DFT results

When BaHfFe2Si2 in P4mm, no. 99 (-1.6% biaxial strain in the (100) plane) is calculated with GGA-PBE, the DOS near EF (about ±0.2 eV) is 0.773 states/eV per atom, the strain energy Es is 4.341 meV atom⁻¹ and the mean biaxial stress (tension positive) is -2.143 GPa.

We ran PET-OMat-S (machine-learned potential) on AlNbC2 in P3m1 and found that its bulk modulus K is 163 GPa.

When MgPb4Se3Te2 in Cm, no. 8 is calculated with HSE06@PBE (remark: doubtful: the k-points may have missed a band edge, or a crossing of bands), the calculated VBM–CBM gap is 1.23 eV.

When V3Ag2GaO8 in C2/m, no. 12 is calculated with r²SCAN, the magnetic moment per atom is 0.29 μB per atom.

When Pb3SnRu2O9 in P4/mmm, no. 123 (-1% biaxial strain in the (100) plane) is calculated with PET-OMat-S (machine-learned potential), the strain energy Es is 2.152 meV atom⁻¹ and the mean biaxial stress (tension positive) is -2.607 GPa.

When a sheet of CrNbS4 is calculated with GGA-PBE, the work function Φ is 5.92 eV.

We ran HSE06@PBE on defect chalcopyrite ZnGa2S4 in I-4 (+2% biaxial strain in the (001) plane, other dimensions held) and found that its calculated VBM–CBM gap is 3.27 eV.

When CdS in P63mc, no. 186 (on the lattice of HgS) is calculated with GGA-PBE, the G_Hill is 17.93 GPa, the Hill-averaged Young's modulus is 47.53 GPa, the C11 is 71.05 GPa, the C12 is 35.99 GPa and the C13 is 29.04 GPa. Experiment gives unstrained CdS (P63mc) a shear modulus of 15 GPa. Experiment gives unstrained CdS (hexagonal, P63mc) a Young's modulus of 42 GPa (293 K, polycrystal average from single-crystal data) and a C12 of 52.12 GPa (single crystal). Experiment gives unstrained CdS (wurtzite, P63mc) a C11 of 84.3 GPa and a C13 of 46.3 GPa.

When GaAl2P3 in C222, no. 21 is calculated with r²SCAN+D3(BJ), the calculated VBM–CBM gap is 1.91 eV.

When stannite Cu2ZnGeSe4 in I-42m, no. 121 (at 2 GPa) is calculated with LDA, the calculated VBM–CBM gap is 0.00 eV. Experimentally, Cu2ZnGeSe4 (tetragonal) at ambient pressure has a band gap of 1.63 eV.

We ran PBE+D3(BJ) on W2Se3Te in P3m1, no. 156 (-1% biaxial strain in the (0001) plane) and found that its strain along the (0001) plane normal is 0.401 %.

We ran GGA-PBE on HfTiC in R3m and found that its formation energy from the elements is -0.68 eV per atom.

When Ga3As2Sb in Imm2, no. 44 is calculated with PET-OMAD-S (machine-learned potential), the formation energy from the elements is -0.24 eV per atom.

When CuSnO2 in P4mm, no. 99 is calculated with rVV10, the volume is 16.2 Å3/atom.

When Hg4Zn4S7Se in P3m1, no. 156 is calculated with Stillinger-Weber (force field), the wavenumber of the lowest-lying optical phonon at the Brillouin zone centre (negative if imaginary) is 23.10 cm-1.

We ran r²SCAN+rVV10 on CdI2-type PtSe2 (+1.5% shear strain between [1-100] and [0001]) and found that its DOS near EF (about ±0.2 eV) is 0.199 states/eV per atom.

When Al2AsSb in P3m1, no. 156 is calculated with GGA-PBE, the formation energy from the elements is -0.28 eV per atom.

We ran vdW-DF2 on GeTiO3 in R-3, no. 148 and found that its calculated Eg^dir is 2.145 eV.

We ran GGA-PBEsol on Fe14CoNi in Cmmm, no. 65 and found that its DOS near EF (about ±0.4 eV) is 0.932 states/eV per atom, its spin polarization near EF is 3.42 % and its largest local magnetic moment (spin contribution) is 2.399 μ_B.

We ran GGA-PBE on MoRe in R-3m and found that its DOS near EF (about ±0.2 eV) is 0.914 states/eV per atom and its mean carrier speed at the Fermi energy is 6.349 10⁵ m/s.

We ran PET-OMat-S (machine-learned potential) on MgZnSeTe in Pmm2, no. 25 (+1% biaxial strain in the (001) plane) (remark: without LO-TO splitting) and found that its highest-frequency Γ mode without LO–TO splitting is 266 cm-1.

When Li4ZrS3O in Cmc21 (-0.8% uniaxial strain along [100]) is calculated with GGA-PBE, the a is 9.697 Å, the unit-cell parameter b is 8.824 Å, the lattice parameter c is 7.432 Å, the ρ is 2.414 g/cm³, the mean nearest-neighbour (NN) spacing is 2.158 Å and the shortest O–X distance (X in the first shell) is 1.971 Å.

We ran PET-OMAD-S (machine-learned potential) on ScTi6V in P-6m2, no. 187 and found that its volume is 16.8 Å3/atom.

We ran PET-OMat-S (machine-learned potential) on Pt2TlZn in P4/mmm and found that its volume is 17.2 Å3/atom.

When Ni2MnSi in Fm-3m is calculated with PET-OMat-S (machine-learned potential), the formation energy from the elements is -0.38 eV per atom.

We ran r²SCAN+SOC on CsCl-type AlRu and found that its bulk modulus K is 221 GPa. In experiments on it, the bulk modulus is 208 GPa (polycrystal, experimental column of Table 8).

We ran GGA-PBE on BaMg2As2 in P-3m1, no. 164 (on the lattice of BaMg2P2) and found that its mean nearest-neighbour (NN) spacing is 2.780 Å and its mean bond length between the As site and its 4 nearest neighbours is 2.665 Å.

We ran GGA-PBEsol on NaLiFe2As2 in P4mm, no. 99 and found that its formation energy from the elements is -0.38 eV per atom.

We ran LAK on MgHf2O5 in Cmcm, no. 63 and found that its calculated Eg^dir is 5.385 eV.

We ran HSEsol on SiGe in R-3m, no. 166 and found that its calculated VBM–CBM gap is 0.95 eV. When Si0.5Ge0.5 (alloy, amorphous) is measured, the optical gap is 1.45 eV (film, hydrogenated a-Si,Ge:H, about 50 at.% Ge, glow discharge, Tauc plot).

We ran GGA-PBEsol on MnCoFe2 in C2/m, no. 12 (+3.38% shear strain between [100] and [010]) (remark: doubtful) and found that its calculated VBM–CBM gap is 0.00 eV.

We ran r²SCAN on In2SiF6 in Fm-3m, no. 225 and found that its formation energy from the elements is -2.73 eV per atom.